Simulation summary

We ran r2SCAN+D3(BJ) on C4H11NO2 in P21/c (at 1.5 GPa) and found that its cell length a is 5.725 Å, its unit-cell parameter b is 10.17 Å, its lattice constant c is 10.24 Å, its crystal density is 1.413 g/cm^3, its avg. NN distance rNN is 1.085 Å and its shortest bond length from C to its first coordination sphere is 1.089 Å. In experiments on C4H11NO2 (P21/c), a = 6.086 Å (single crystal, 200 K, single-crystal X-ray diffraction, on the paper's own axes).
When hexagonal AsCuNb6P in P-6, #174 (under biaxial strain of -1.2% in the (0001) plane) is calculated with r2SCAN meta-GGA, the cell length a is 6.914 Å, the lattice constant c is 3.545 Å, the crystal density is 8.223 g/cm^3, the avg. NN distance rNN is 2.562 Å, the shortest bond length from Cu to its first coordination sphere is 2.504 Å and the longest center-to-vertex distance in the Cu coordination polyhedron is 2.504 Å.
When rhombohedral S3Ti2 in R-3, #148 is calculated with r2SCAN meta-GGA, the cell length a is 5.948 Å, the lattice constant c is 17.32 Å, the crystal density is 3.604 g/cm^3, the avg. NN distance rNN is 2.448 Å, the shortest bond length from S to its first coordination sphere is 2.445 Å and the longest center-to-vertex distance in the S coordination polyhedron is 2.466 Å. As measured, S3Ti2 (hexagonal) has a density of 3.71 g/cm³ (theoretical density).
When tetragonal Bi2Ca2SeSr2 in I4/mmm, #139 is calculated with r2SCAN meta-GGA, the cell length a is 5.364 Å, the lattice constant c is 17.51 Å, the crystal density is 4.959 g/cm^3, the avg. NN distance rNN is 2.998 Å, the shortest bond length from Sr to its first coordination sphere is 3.103 Å and the longest center-to-vertex distance in the Sr coordination polyhedron is 3.367 Å.
We ran r2SCAN meta-GGA on WSi2 in Pnma and found that its cell length a is 6.069 Å, its unit-cell parameter b is 3.341 Å, its lattice constant c is 8.356 Å, its crystal density is 9.411 g/cm^3, its avg. NN distance rNN is 2.495 Å and its shortest bond length from Si to its first coordination sphere is 2.408 Å. Experiment gives WSi2 (tetragonal MoSi2 type, I4/mmm) a density of 9.88 g/cm³.
We ran r2SCAN+D3(BJ) on TiSe5 in Cmcm and found that its cell length a is 3.562 Å, its unit-cell parameter b is 13.40 Å, its lattice constant c is 12.13 Å, its crystal density is 5.076 g/cm^3, its avg. NN distance rNN is 2.491 Å and its shortest bond length from Ti to its first coordination sphere is 2.618 Å.
We ran r2SCAN meta-GGA on Y3ZrRh4 in P4/mmm (+1% biaxial strain in the (001) plane) and found that its cell length a is 3.383 Å, its lattice constant c is 13.73 Å, its crystal density is 8.128 g/cm^3, its avg. NN distance rNN is 2.901 Å, its shortest bond length from Y to its first coordination sphere is 2.938 Å and its longest center-to-vertex distance in the Y coordination polyhedron is 3.466 Å.
We ran DFT (PBEsol) on PtAgF4 in C2/m and found that its cell length a is 7.169 Å, its crystal density is 6.938 g/cm^3, its avg. NN distance rNN is 2.008 Å and its lattice parameter β (conventional cell) is 97.76 degrees.
We ran HSE06+D3 on orthorhombic OSn in Cmce, #64 (at p = 6 GPa) and found that its cell length a is 4.484 Å, its unit-cell parameter b is 4.871 Å, its lattice constant c is 11.28 Å, its crystal density is 7.266 g/cm^3, its avg. NN distance rNN is 2.124 Å and its shortest bond length from Sn to its first coordination sphere is 2.124 Å. Experimentally, OSn (tetragonal, P4/nmm) at ambient pressure has a density of 6.446 g/cm³ (273 K).
When 211 MAX phase AlCTi2 is calculated with r2SCAN meta-GGA, the cell length a is 3.055 Å, the lattice constant c is 13.72 Å, the crystal density is 4.037 g/cm^3, the avg. NN distance rNN is 2.299 Å, the shortest bond length from Al to its first coordination sphere is 2.886 Å and the longest center-to-vertex distance in the Al coordination polyhedron is 3.055 Å. In the lab, AlCTi2 (P63/mmc) shows a = 3.04, c = 13.6 Å (powder, XRD) and a density of 4.1 g/cm³ (211 MAX phase).
When La3Te4 in I-43d is calculated with r2SCAN meta-GGA, the cell length a is 9.716 Å, the crystal density is 6.715 g/cm^3, the avg. NN distance rNN is 3.276 Å, the shortest bond length from Te to its first coordination sphere is 3.276 Å and the longest center-to-vertex distance in the Te coordination polyhedron is 3.700 Å. When La3Te4 (I-43d) is measured, a = 9.628 Å (diffraction).
When monoclinic Ge7Si2Sn3 in Cm, #8 (under biaxial strain of +2% in the (010) plane) is calculated with r2SCAN meta-GGA, the cell length a is 15.74 Å, the unit-cell parameter b is 4.066 Å, the lattice constant c is 10.08 Å, the crystal density is 4.929 g/cm^3, the avg. NN distance rNN is 2.514 Å and the shortest bond length from Ge to its first coordination sphere is 2.435 Å.
We ran r2SCAN meta-GGA on tetragonal Hf5Te4 in I4/m, #87 (under biaxial strain of +0.5% in the (001) plane) and found that its cell length a is 10.76 Å, its lattice constant c is 3.764 Å, its crystal density is 10.70 g/cm^3, its avg. NN distance rNN is 2.924 Å, its shortest bond length from Te to its first coordination sphere is 2.902 Å and its longest center-to-vertex distance in the Te coordination polyhedron is 3.100 Å.
When rhombohedral BaI6K2Sn in R3, #146 (at p = 4 GPa) is calculated with HSE06 hybrid DFT, the cell length a is 8.690 Å, the lattice constant c is 17.94 Å, the crystal density is 4.652 g/cm^3, the avg. NN distance rNN is 3.144 Å, the shortest bond length from I to its first coordination sphere is 3.052 Å and the longest center-to-vertex distance in the I coordination polyhedron is 3.483 Å.
When SrPtO3 in Cmcm is calculated with HSE06 hybrid DFT, the cell length a is 3.185 Å, the unit-cell parameter b is 10.35 Å, the lattice constant c is 7.518 Å, the crystal density is 8.862 g/cm^3 and the avg. NN distance rNN is 2.115 Å.
We ran r2SCAN meta-GGA on Sr2ZrBiO6 in P21/c (+0.75% uniaxial strain along [010]) and found that its cell length a is 5.861 Å, its unit-cell parameter b is 6.045 Å, its lattice constant c is 10.21 Å, its crystal density is 6.409 g/cm^3, its avg. NN distance rNN is 2.196 Å and its shortest bond length from Sr to its first coordination sphere is 2.508 Å.
We ran HSE06 hybrid DFT on orthorhombic S2SeTeZn4 in Fmm2, #42 and found that its cell length a is 5.679 Å, its lattice constant c is 11.33 Å, its crystal density is 4.837 g/cm^3 and its avg. NN distance rNN is 2.425 Å.
When orthorhombic Mg8SeTe7 in Pmm2, #25 (+4.5% uniaxial strain parallel to [010]) is calculated with HSE06 hybrid DFT, the cell length a is 4.533 Å, the unit-cell parameter b is 9.469 Å, the lattice constant c is 12.35 Å, the crystal density is 3.655 g/cm^3, the avg. NN distance rNN is 2.754 Å and the shortest bond length from Se to its first coordination sphere is 2.637 Å.
When monoclinic CoNi4Pd in C2/m, #12 (+3% uniaxial strain parallel to [100]) is calculated with DFT (PBEsol), the cell length a is 11.11 Å, the unit-cell parameter b is 2.508 Å, the lattice constant c is 5.001 Å, the crystal density is 9.807 g/cm^3, the avg. NN distance rNN is 2.449 Å and the shortest bond length from Pd to its first coordination sphere is 2.500 Å.
We ran r2SCAN meta-GGA on rhombohedral Ag2AuPt in R-3m, #166 (-2.4% uniaxial strain parallel to [0001]) and found that its cell length a is 2.864 Å, its lattice constant c is 27.95 Å, its crystal density is 15.25 g/cm^3, its avg. NN distance rNN is 2.836 Å, its shortest bond length from Ag to its first coordination sphere is 2.826 Å and its longest center-to-vertex distance in the Ag coordination polyhedron is 2.886 Å.
When Rh4NiPdZn6 in I4/mmm is calculated with r2SCAN meta-GGA, the cell length a is 4.226 Å, the lattice constant c is 17.74 Å, the crystal density is 10.16 g/cm^3 and the avg. NN distance rNN is 2.569 Å.
We ran r2SCAN meta-GGA on trigonal As3GaIn5Sb3 in P3m1, #156 and found that its cell length a is 4.432 Å, its lattice constant c is 21.77 Å, its crystal density is 5.532 g/cm^3 and its avg. NN distance rNN is 2.673 Å.
We ran r2SCAN meta-GGA on orthorhombic Ge4Ni4Ti3 in Immm, #71 (under biaxial strain of +0.5% in the (001) plane) and found that its cell length a is 3.797 Å, its unit-cell parameter b is 6.466 Å, its lattice constant c is 12.36 Å, its crystal density is 7.320 g/cm^3, its avg. NN distance rNN is 2.422 Å and its shortest bond length from Ti to its first coordination sphere is 2.637 Å.
We ran HSE06 hybrid DFT on Pb4Sn2S3Se3 in Cm (-1.5% biaxial strain in the (100) plane) and found that its cell length a is 22.45 Å, its unit-cell parameter b is 4.188 Å, its lattice constant c is 7.368 Å, its crystal density is 7.074 g/cm^3, its avg. NN distance rNN is 2.848 Å and its shortest bond length from Se to its first coordination sphere is 2.784 Å.